Simulation summary

We ran r2SCANh on trigonal SrCd₂P₂ in No. 164 and found that its calculated energy band gap is 1.68 eV. When SrCd2P2 (P-3m1) is measured, the band gap is 1.29 eV (a direct gap, at 298 K, by photoluminescence, on a powder). When tetragonal LiHgVO₄ in No. 113 is calculated with HSE06 hybrid DFT, the calculated energy band gap is 3.90 eV.